DFT results

According to hybrid DFT (HSE06), monoclinic YTa₃N₆ (yttrium tantalum nitride) (space group P2₁/m) has a calculated band gap of 0.97 eV. At the r²SCANh level, antiperovskite Mg₃SbN shows a calculated band gap of 1.68 eV. When Mg3SbN (Pm-3m) is measured, the smallest direct gap is 1.3 eV (film, 295 K, optical absorption onset).